{"formula": "CaPtV₂O₈", "sg": "P-3m1", "xc": "r²SCAN", "modulus of elasticity in shear [GPa]": 23.7, "E [GPa]": 65.6, "Poisson's coefficient ν": 0.38, "mass density [g cm⁻³]": 4.59, "bulk modulus B [GPa]": 91.1, "AU": 2.3}
{"formula": "C7H10FN3O3S", "sg": "P-1", "xc": "r2SCAN+rVV10", "modulus of elasticity in shear [GPa]": 5.3, "E [GPa]": 14.2, "Poisson's coefficient ν": 0.34, "mass density [g cm⁻³]": 1.63, "bulk modulus B [GPa]": 12.5, "AU": 2.3}
{"formula": "AgCuCrF₆", "sg": "C2/c", "xc": "r2SCAN+U", "modulus of elasticity in shear [GPa]": 16.6, "E [GPa]": 44.9, "Poisson's coefficient ν": 0.35, "mass density [g cm⁻³]": 4.56, "bulk modulus B [GPa]": 44.5, "AU": 1.1}
{"formula": "Ca₃LaZn₈", "sg": "R3m", "xc": "r²SCAN", "modulus of elasticity in shear [GPa]": 34.1, "E [GPa]": 84.8, "Poisson's coefficient ν": 0.24, "mass density [g cm⁻³]": 5.41, "bulk modulus B [GPa]": 55.4, "AU": 0.08}
{"formula": "BaSrPdF₆", "sg": "Aea2", "xc": "r²SCAN", "modulus of elasticity in shear [GPa]": 21.4, "E [GPa]": 57.9, "Poisson's coefficient ν": 0.35, "mass density [g cm⁻³]": 4.88, "bulk modulus B [GPa]": 64.8, "AU": 0.23}
{"formula": "BaRh2AsP", "sg": "Cmcm", "xc": "r²SCAN", "modulus of elasticity in shear [GPa]": 42.3, "E [GPa]": 109, "Poisson's coefficient ν": 0.29, "mass density [g cm⁻³]": 7.21, "bulk modulus B [GPa]": 84.3, "AU": 0.78}
{"formula": "Er₃Pd₈Sb₄", "sg": "Fm-3m", "xc": "r²SCAN", "modulus of elasticity in shear [GPa]": 32.8, "E [GPa]": 90.7, "Poisson's coefficient ν": 0.38, "mass density [g cm⁻³]": 10.8, "bulk modulus B [GPa]": 129, "AU": 0.02}
{"formula": "KPrSiS₄", "sg": "P2₁", "xc": "r2SCAN+rVV10", "modulus of elasticity in shear [GPa]": 15.7, "E [GPa]": 39.3, "Poisson's coefficient ν": 0.25, "mass density [g cm⁻³]": 3.17, "bulk modulus B [GPa]": 25.9, "AU": 0.68, "expt.": "KPrSiS4 (monoclinic): density = 3.161 g/cm³ (single crystal, X-ray density)"}
{"formula": "Ca2W3O8", "sg": "Cm", "xc": "r2SCAN+U", "modulus of elasticity in shear [GPa]": 61.2, "E [GPa]": 161, "Poisson's coefficient ν": 0.32, "mass density [g cm⁻³]": 7.69, "bulk modulus B [GPa]": 145, "AU": 1.1}
{"formula": "Y3MnGa12", "sg": "P4/mmm", "xc": "r²SCAN", "modulus of elasticity in shear [GPa]": 35.2, "E [GPa]": 90.6, "Poisson's coefficient ν": 0.29, "mass density [g cm⁻³]": 6.57, "bulk modulus B [GPa]": 71.0, "AU": 0.12}
{"formula": "Ca2Rh3PtGe4", "sg": "P-4m2", "xc": "r²SCAN", "modulus of elasticity in shear [GPa]": 35.3, "E [GPa]": 97.1, "Poisson's coefficient ν": 0.37, "mass density [g cm⁻³]": 8.09, "bulk modulus B [GPa]": 127, "AU": 0.25}
{"formula": "LaMg₂Ir₂", "sg": "I4/mmm", "xc": "r²SCAN", "modulus of elasticity in shear [GPa]": 20.5, "E [GPa]": 57.3, "Poisson's coefficient ν": 0.40, "mass density [g cm⁻³]": 9.18, "bulk modulus B [GPa]": 93.5, "AU": 4.2}
{"formula": "CrSiF6", "sg": "P-1", "xc": "r2SCAN+U", "modulus of elasticity in shear [GPa]": 24.7, "E [GPa]": 58.2, "Poisson's coefficient ν": 0.18, "mass density [g cm⁻³]": 3.43, "bulk modulus B [GPa]": 26.3, "AU": 5.8}
{"formula": "Mg2PtGa8", "sg": "P4/mmm", "xc": "r²SCAN", "modulus of elasticity in shear [GPa]": 12.3, "E [GPa]": 34.9, "Poisson's coefficient ν": 0.42, "mass density [g cm⁻³]": 6.84, "bulk modulus B [GPa]": 69.3, "AU": 2.9}
{"formula": "CrRh₆In₅", "sg": "Cmmm", "xc": "r²SCAN", "modulus of elasticity in shear [GPa]": 70.1, "E [GPa]": 185, "Poisson's coefficient ν": 0.32, "mass density [g cm⁻³]": 10.7, "bulk modulus B [GPa]": 172, "AU": 0.79}
{"formula": "Ba2InGe", "sg": "P21/m", "xc": "r²SCAN", "modulus of elasticity in shear [GPa]": 17.6, "E [GPa]": 43.6, "Poisson's coefficient ν": 0.24, "mass density [g cm⁻³]": 5.12, "bulk modulus B [GPa]": 27.7, "AU": 0.45}
{"formula": "YTa₂Ru₂", "sg": "I4/mmm", "xc": "r²SCAN", "modulus of elasticity in shear [GPa]": 44.2, "E [GPa]": 122, "Poisson's coefficient ν": 0.38, "mass density [g cm⁻³]": 10.8, "bulk modulus B [GPa]": 166, "AU": 0.50}
{"formula": "InTi₄S₈", "sg": "R-3m", "xc": "r²SCAN", "modulus of elasticity in shear [GPa]": 29.9, "E [GPa]": 68.1, "Poisson's coefficient ν": 0.14, "mass density [g cm⁻³]": 3.36, "bulk modulus B [GPa]": 22.1, "AU": 3.1}
{"formula": "MnP-type NiSi", "xc": "r²SCAN", "modulus of elasticity in shear [GPa]": 92.0, "E [GPa]": 236, "Poisson's coefficient ν": 0.28, "mass density [g cm⁻³]": 6.06, "bulk modulus B [GPa]": 180, "AU": 1.7, "expt.": "density = 5.86 g/cm³ (B31 (MnP type)), bulk modulus = 165 GPa (powder, 300 K, synchrotron X-ray diffraction in a diamond anvil cell); NiSi (Pnma): Young's modulus = 132 GPa (average for polycrystalline thin film)"}
{"formula": "NaY₃SiS₇", "sg": "P6₃", "xc": "r²SCAN", "modulus of elasticity in shear [GPa]": 34.6, "E [GPa]": 88.8, "Poisson's coefficient ν": 0.28, "mass density [g cm⁻³]": 3.66, "bulk modulus B [GPa]": 67.1, "AU": 0.99, "expt.": "density = 3.821 g/cm³ (hexagonal, single crystal, X-ray density)"}
{"formula": "Pd₂AuZn₂", "sg": "P4/mbm", "xc": "r²SCAN", "modulus of elasticity in shear [GPa]": 22.6, "E [GPa]": 64.5, "Poisson's coefficient ν": 0.42, "mass density [g cm⁻³]": 11.9, "bulk modulus B [GPa]": 141, "AU": 9.4}
{"formula": "Hf2WPd", "sg": "P4/mmm", "xc": "r²SCAN", "modulus of elasticity in shear [GPa]": 62.9, "E [GPa]": 168, "Poisson's coefficient ν": 0.34, "mass density [g cm⁻³]": 14.8, "bulk modulus B [GPa]": 170, "AU": 0.06}
{"formula": "V5Ge3", "sg": "P63/mcm", "xc": "r²SCAN", "modulus of elasticity in shear [GPa]": 89.2, "E [GPa]": 216, "Poisson's coefficient ν": 0.21, "mass density [g cm⁻³]": 6.85, "bulk modulus B [GPa]": 123, "AU": 0.32}
{"formula": "AlHf3N2", "sg": "P63/mmc", "xc": "r²SCAN", "modulus of elasticity in shear [GPa]": 140, "E [GPa]": 338, "Poisson's coefficient ν": 0.21, "mass density [g cm⁻³]": 11.5, "bulk modulus B [GPa]": 192, "AU": 0.06}
{"formula": "CaAg", "sg": "Pnma", "xc": "r²SCAN", "modulus of elasticity in shear [GPa]": 16.4, "E [GPa]": 43.1, "Poisson's coefficient ν": 0.32, "mass density [g cm⁻³]": 4.59, "bulk modulus B [GPa]": 38.3, "AU": 0.53}
{"formula": "Fr₂AgScBr₆", "sg": "Fm-3m", "xc": "r2SCAN+rVV10", "modulus of elasticity in shear [GPa]": 12.5, "E [GPa]": 32.8, "Poisson's coefficient ν": 0.31, "mass density [g cm⁻³]": 5.44, "bulk modulus B [GPa]": 29.6, "AU": 0.01}
{"formula": "PdSiTe₄", "sg": "C2/m", "xc": "r2SCAN+rVV10", "modulus of elasticity in shear [GPa]": 23.4, "E [GPa]": 59.8, "Poisson's coefficient ν": 0.28, "mass density [g cm⁻³]": 6.82, "bulk modulus B [GPa]": 40.1, "AU": 1.7}
{"formula": "La₆MnGe₂S₁₄", "sg": "P3", "xc": "r²SCAN", "modulus of elasticity in shear [GPa]": 32.9, "E [GPa]": 84.2, "Poisson's coefficient ν": 0.28, "mass density [g cm⁻³]": 4.50, "bulk modulus B [GPa]": 64.1, "AU": 0.13}
{"formula": "C₁₂H₂₂Er₂O₂₃", "sg": "P1", "xc": "r2SCAN+rVV10", "modulus of elasticity in shear [GPa]": 17.4, "E [GPa]": 45.5, "Poisson's coefficient ν": 0.31, "mass density [g cm⁻³]": 2.72, "bulk modulus B [GPa]": 37.8, "AU": 0.65}
{"formula": "Bi₂Co₂O₇", "sg": "Fd-3m", "xc": "r2SCAN+U", "modulus of elasticity in shear [GPa]": 101, "E [GPa]": 259, "Poisson's coefficient ν": 0.28, "mass density [g cm⁻³]": 8.73, "bulk modulus B [GPa]": 198, "AU": 0.00}
{"formula": "double perovskite Ba₂ScNbO₆", "xc": "r²SCAN", "modulus of elasticity in shear [GPa]": 101, "E [GPa]": 250, "Poisson's coefficient ν": 0.24, "mass density [g cm⁻³]": 6.04, "bulk modulus B [GPa]": 160, "AU": 0.00}
{"formula": "Y₄RuPt₃", "sg": "P4/mmm", "xc": "r²SCAN", "modulus of elasticity in shear [GPa]": 45.8, "E [GPa]": 122, "Poisson's coefficient ν": 0.33, "mass density [g cm⁻³]": 10.5, "bulk modulus B [GPa]": 121, "AU": 0.10}